C19H16N2OS (P1): calculated and measured properties

Volume. Calculations give 9.58 Å³/atom with r2SCAN+rVV10. Experiment gives 9.97 Å³/atom (100 K, diffraction).